Simulation summary

formula, space group, system, functional, remark, magnetic moment [μB/atom], lab value
rhombohedral FeMnO3, R3c, -, PBE+U, -, 1.75, -
RhCo2, P-3m1, +2% biaxial strain in the (0001) plane, DFT (PBE), -, 1.19, -
orthorhombic BaO6Ru2Sr, Imm2, -1.5% uniaxial deformation along [010], DFT (PBEsol), -, 0.33, -
tetragonal CrN, I4/mmm, -0.8% uniaxial deformation along [110], DFT (PBE), -, 0.00, -
rhombohedral Fe2O8P2Sr, R-3, -, PBE+U, -, 0.61, -
trigonal CoMgO2, P3m1, -, DFT (PBEsol), not the ground state, 0.73, -
tetragonal NbO4Ti, P-4m2, under 1.5 GPa pressure, DFT (PBEsol), -, 0.15, -
FeCo2NiB2, Fmm2, -, WC, -, 0.69, -
rhombohedral BiFeO3, R3c, (0001) in-plane biaxial strain of -0.5%, DFT (PBE), -, 0.00, "BiFeO3 (perovskite): saturation moment per atom 0.01 μB (in a saturating field, 5 K, weak ferromagnetism of canted antiferromagnet, epitaxial film, SQUID magnetometry)"
rhombohedral AgCrTe2, R3m, (0001) in-plane biaxial strain of +3%, LDA (VWN), -, 0.75, -
rhombohedral Fe5NiO8, R-3m, (0001) in-plane biaxial strain of +0.5%, DFT (PBE), not the ground state; doubtful, 1.61, -
tetragonal ErNbO4, I-4m2, "(001) biaxial strain, ε∥ = +2%, ε⊥ = 0", DFT (PBEsol), -, 0.50, -
B2 MnNi, Pm-3m, under 10 GPa pressure, DFT (PBE), -, 2.15, -
orthorhombic CoFeNiPd, Pmmm, (100) in-plane biaxial strain of +1.5%, DFT (r2SCAN), -, 1.46, "unstrained Fe0.25Co0.25Ni0.25Pd0.25 (alloy, Fm-3m): saturation moment per atom 1.458 μB (50 K, isothermal magnetization curve)"
monoclinic Co4NiRh, Cm, (001) in-plane biaxial strain of +3%, DFT (PBE), -, 1.38, -
tetragonal Co4Mn5Ni, P4/mmm, -, revTPSS, -, 2.10, -